We ran WC on hexagonal ZrSi2 [#180] and found that its density of states N(E) averaged over approximately EF ± 0.2 eV is 0.438 states/eV per atom and its relative energy E_rel (reference: Cmcm structure) is 131.0 meV per atom. When tetragonal PtHfSrAs2 [#119] is calculated with vdW-DF-cx, the formation energy from the elements is -0.97 eV/atom. When monoclinic GaAgMgTe3 [#8] is calculated with BLYP+SOC (remark: doubtful: it includes the strain energy of another functional's geometry), the formation energy from the elements is -0.53 eV/atom. When Sr2SSe [R3m] is calculated with PBEsol, the cell volume per atom is 28.3 A^3/atom. When orthorhombic AuPt2 [#69] is calculated with MACE-MPA-0 (machine-learned potential), the Γ-point frequency of the computational cell's topmost phonon branch is 163.9 cm-1. We ran HSE06 on alpha-PbO2-type SnO2 (+2.4% equibiaxial strain in (001)) and found that its calculated minimum direct band gap is 2.814 eV. As measured, SnO2 (Pbcn) has a band gap of 3.74 eV (film, optical transmission). When tetragonal ZnPt2Sc [#139] is calculated with MACE-MPA-0 (machine-learned potential), the compression modulus is 165 GPa. When tetragonal Ni2PtSi2 [#127] is calculated with r2SCAN+rVV10, the calculated VBM–CBM gap is 0.00 eV. We ran rVV10 on orthorhombic SnO [#31] (shear strain of +1.2% between the [100] and [001] directions) and found that its calculated minimum direct band gap is 2.035 eV. Experiment gives unstrained SnO (P4/nmm) a smallest direct gap of 2.5 eV. We ran r2SCAN on LaPdInGa2 [I-4m2] (remark: without LO-TO splitting) and found that its maximum zone-center phonon frequency (no LO-TO splitting) is 225 cm-1. When tetragonal SnSi6C [#111] is calculated with PBEsol (remark: without LO-TO splitting), the maximum zone-center phonon frequency (no LO-TO splitting) is 572 cm-1. When rhombohedral ordered Sn0.4Si0.4Ge0.2 [#160] (uniaxial strain ∥ [0001]: -0.8%) is calculated with PBEsol, the softest optical mode frequency at q = 0 (negative if unstable) is 34.77 cm-1. We ran PBEsol+DMFT on trigonal VMnInCl6 [#149] and found that its calculated VBM–CBM gap is 0.81 eV. We ran r2SCAN on rhombohedral PdCaSb2O6 [#146] (remark: doubtful: this method may have relaxed the cell to another structure than the given one) and found that its cell volume per atom is 15.2 A^3/atom. We ran GW (G0W0 from PBEsol) on tetragonal ordered Li0.5Na0.5AgI2 [#121] and found that its calculated VBM–CBM gap is 3.86 eV. When CdZn5S3Te3 [P3m1] (on the lattice of MgZn5S3Te3) is calculated with r2SCAN, the average nearest-neighbor distance ⟨dNN⟩ is 2.445 Å and the average nearest-neighbor distance at the 4-coordinate Cd site is 2.673 Å. When orthorhombic Pb2SrSiCl2 [#71] is calculated with LDA, the cell volume per atom is 28.8 A^3/atom. We ran r2SCAN on tetragonal Zn4Pt3Pd [#123] (in the PdAu3Zn4 lattice) (remark: without LO-TO splitting) and found that its maximum zone-center phonon frequency (no LO-TO splitting) is 169 cm-1. When MgYScPt2 [I-4m2] (+1.5% biaxial strain in the (001) plane) is calculated with PBEsol, the cell volume per atom is 20.6 A^3/atom. When trigonal Cu3LiSSe [#156] is calculated with PBEsol, the electron effective mass m* is 0.21 m₀. We ran r2SCAN on tetragonal CuNiN [#129] (pressure: 12 GPa) (remark: without LO-TO splitting) and found that its maximum zone-center phonon frequency (no LO-TO splitting) is 560 cm-1. We ran r2SCAN on cubic AgMoFr2I6 [#225] and found that its softest optical mode frequency at q = 0 (negative if unstable) is 15.05 cm-1. We ran PBEsol on Ba2SrTe3 [P-3m1] and found that its cell volume per atom is 39.8 A^3/atom. We ran HSE06 on NaAgS [Cmme] and found that its calculated minimum direct band gap is 3.526 eV. We ran r2SCAN on BaIn2O4 [Fd-3m] (at 3 GPa) and found that its softest optical mode frequency at q = 0 (negative if unstable) is 97.14 cm-1, its average high-frequency dielectric constant is 3.999, its long-wavelength index of refraction (isotropic average) is 2.000 and its ne − no is 0.000. We ran DD-RSH-CAM on GaAl3As3Sb [Cm] (-1.5% biaxial strain in the (100) plane, other dimensions held) and found that its calculated VBM–CBM gap is 1.52 eV. When tetragonal Ti2N2S [#139] is calculated with PBEsol, the elastic constant C44 is 17.73 GPa, the Poisson's ratio (Voigt–Reuss–Hill average) is 0.383, the isotropic aggregate VP is 7.863 km s⁻¹, the polycrystalline transverse sound velocity is 3.429 km s⁻¹ and the Debye temperature ΘD from the average sound velocity is 453.8 K. We ran HSE06 on tetragonal ordered Mg0.5Cd0.5Sc4Zr [#139] and found that its formation energy from the elements is -0.03 eV/atom. When hexagonal ordered KSe0.5S0.5 [#186] (biaxially strained by +4.5% in the (0001) plane, cell otherwise fixed) is calculated with r2SCAN, the average nearest-neighbor distance ⟨dNN⟩ is 2.843 Å, the shortest S nearest-neighbour distance is 2.294 Å and the largest S–ligand distance in the first coordination shell is 2.294 Å. When orthorhombic ordered Si0.125Ge0.875 [#25] is calculated with HSE06, the calculated VBM–CBM gap is 0.80 eV. When monoclinic InZnAgSe3 [#8] is calculated with PET-OMat-S (machine-learned potential) (remark: without LO-TO splitting), the maximum zone-center phonon frequency (no LO-TO splitting) is 214 cm-1. We ran WC on tetragonal Al2Mn [#123] (in the MnGa2 lattice) and found that its magnetization M is 0.41 μB/atom.